TiSiC2 [R3m]; r²SCAN; V/N: 11.7 A^3/atom
VAs [I4$_1$md]; PET-OMAD-S (machine-learned potential); V/N: 14.7 A^3/atom
Sn$_4$Pd$_2$Sc$_3$ [P$\bar{6}$]; r²SCAN; V/N: 21.2 A^3/atom
ScAuIn5 [P4/mmm]; r2SCAN+D3(BJ)-ATM; V/N: 23.1 A^3/atom
AlCuAgPt [Pmmm]; OFR2; V/N: 14.2 A^3/atom
AgNi$_3$ [Pm$\bar{3}$m]; r²SCAN; V/N: 12.2 A^3/atom
Co$_4$ReTi [F$\bar{4}$3m]; GGA-PBEsol; V/N: 11.5 A^3/atom
TaHfSi [P$\bar{6}$2m]; optPBE-vdW; V/N: 17.8 A^3/atom
C$_5$FeO$_5$ [C2/c], -2% biaxial strain in the (001) plane; HSE06+D3; V/N: 15.6 A^3/atom; vs experimental value: unstrained C5FeO5 (C2/c): volume 16.01 Å³/atom (diffraction)
Ag$_4$Au$_2$PtNi [Pm], -1.5% biaxial strain in the (001) plane; r²SCAN; V/N: 15.9 A^3/atom
PbMo$_3$Nb$_3$Ge [R3]; HSE; V/N: 16.8 A^3/atom
Nb$_3$ZrSe$_8$ [R$\bar{3}$m], +1.2% biaxial strain in the (0001) plane; r2SCAN+rVV10; V/N: 23.9 A^3/atom
V$_2$Mg$_2$O$_7$ [P$\bar{1}$], -0.5% uniaxial strain along [010]; HISS; V/N: 12.0 A^3/atom; vs experimental value: unstrained V2Mg2O7 (P-1): volume 12.13 Å³/atom (diffraction)
Ca3HfTiO7 [I4mm]; GGA-PBEsol; V/N: 12.9 A^3/atom
In$_4$PAsBiSb [Pm]; GGA-PBEsol; V/N: 31.3 A^3/atom
AgSbS2 [Pnma], +1% biaxial strain in the (010) plane; GGA-PBEsol; V/N: 22.9 A^3/atom; vs experimental value: unstrained AgSbS2 (C2/c): volume 23.17 Å³/atom (diffraction)
In$_3$Ag$_4$ [I4/mmm]; SOGGA; V/N: 19.1 A^3/atom
PtTi$_4$S$_{10}$ [C2/m], +3% biaxial strain in the (001) plane; r2SCAN+rVV10; V/N: 20.0 A^3/atom
HgMn$_4$O$_5$ [I4/m], no spin; r²SCAN; V/N: 9.6 A^3/atom
Cd3Mg3SSe5 [Cm]; MACE-MPA-0 (machine-learned potential); V/N: 28.0 A^3/atom
Sn2Si4C3Ge3 [Pmm2], +1% biaxial strain in the (010) plane; MACE-MPA-0 (machine-learned potential); V/N: 17.9 A^3/atom
Mg$_2$Fr$_4$Se$_3$S [Cm]; r²SCAN; V/N: 38.2 A^3/atom
ZnSr$_2$AsPO$_8$ [R3m]; MACE-MPA-0 (machine-learned potential); V/N: 13.1 A^3/atom
Np [P4/nmm], +2.4% biaxial strain in the (001) plane; r2SCAN+SOC; V/N: 18.7 A^3/atom; vs experimental value: unstrained Np (Pnma): volume 19.22 Å³/atom (diffraction)
Mo$_3$HfC$_2$N$_2$ [R$\bar{3}$m]; PET-OMat-S (machine-learned potential); V/N: 10.8 A^3/atom
AlCd$_2$AgSe$_4$ [P1], P1 order with 54% unlike pairs; PET-OMat-S (machine-learned potential); V/N: 27.7 A^3/atom
ZnN6 [C2], -2% biaxial strain in the (001) plane; r²SCAN; V/N: 13.6 A^3/atom
GaMn$_3$Hf$_2$ [R$\bar{3}$m], at 5 GPa; GGA-PBEsol; V/N: 13.9 A^3/atom
Hf$_4$Cd$_3$MgN$_8$ [C2]; GGA-PBEsol; V/N: 14.9 A^3/atom
Sn5SiGe6 [P3m1], -3% biaxial strain in the (0001) plane; GGA-PBEsol; V/N: 26.1 A^3/atom
Sc4AlC2Pb [P-6m2]; GGA-PBEsol; V/N: 17.8 A^3/atom
PtNi$_3$Mn [I4mm]; r²SCAN (remark: not the ground state; doubtful); V/N: 12.4 A^3/atom